Computed values

- ordered PbS<sub>0.5</sub>Se<sub>0.5</sub> (No. 123), at a pressure of 4 GPa: HSEsol calculated smallest direct gap 0.412 eV; vs experiment: PbS0.5Se0.5 (alloy, Fm-3m) at ambient pressure: band gap = 0.33 eV (300 K)
- WMoS4, sheet: HSE06 calculated smallest direct gap 2.238 eV
- cubic perovskite lead metastannate, at a pressure of 6 GPa: HSE06 calculated smallest direct gap 4.409 eV; vs experiment: PbSnO3 (Fd-3m) at ambient pressure: band gap = 2.8 eV (powder, UV-vis diffuse reflectance)
- SnSi<sub>2</sub>O<sub>6</sub> (No. 21): PW91 calculated smallest direct gap 3.255 eV